Computed values

Compound, Symmetry, System, experiment, Functional, Remark, Result
RbNaTiF6, "F-43m, no. 216", -, -, hybrid DFT (HSE06), -, computed band gap 6.95 eV
GaAl3B2P6, Cm, -, -, r2SCAN+rVV10, doubtful: it includes the strain energy of another functional's geometry, energy of formation -0.41 eV per atom
TiSnTe4, "P3m1, no. 156", -, -, DFT (LDA), -, density of states within about 0.4 eV of the Fermi level 0.614 states/eV per atom
TaNbW2SeS7, Pm, -, -, r2SCAN+D3(BJ), -, density 6.882 g/cm³; mean distance to the nearest neighbour 2.440 Å; lattice constant a 5.659 Å; lattice constant b 3.260 Å; lattice constant c 12.36 Å; β of the conventional cell 90.09 °
ordered Mg0.25Cd0.5Zn0.25Te0.75S0.25, "P1, no. 1", -, -, DFT-PBEsol, -, energy of formation -0.56 eV per atom
orthorhombic tridymite (silica), "C2221, no. 20", "(110) face, 4.4 Å film", SiO2 (amorphous): ionisation energy 9.4 eV, DFT (LDA), -, ionization potential 8.67 eV
HfZr4CN4, "R3m, no. 160", "N-site P (PN) (site 4 of 4), 25% P", -, WC, -, density of states within about 0.4 eV of the Fermi level 0.323 states/eV per atom
Sr5SbP2O12, P2/m, -, -, DFT-PBEsol, -, energy of formation -2.52 eV per atom
Al2BN3, "Cmc21, no. 36", -, -, PBE0@PBE, -, computed smallest direct gap 6.840 eV
ordered Hf0.25Zr0.75NbN2, "P-6m2, no. 187", -, -, PET-MAD-S 1.6 (machine-learned potential), -, bulk modulus 243 GPa
SnSi5Ge5C, "Pm, no. 6", -, -, DFT-PBE, doubtful: it includes the strain energy of another functional's geometry, energy of formation 0.24 eV per atom
β-FeB, Pnma, -, "a = 5.51, b = 2.95, c = 4.06 Å (powder, room-temperature XRD, on the paper's own axes), density 6.73 g/cm³ (orthorhombic)", DFT-PBE, -, lattice constant a 5.443 Å; lattice constant b 2.948 Å; lattice constant c 4.005 Å; density 6.891 g/cm³; mean distance to the nearest neighbour 1.968 Å; shortest distance between two atoms 1.792 Å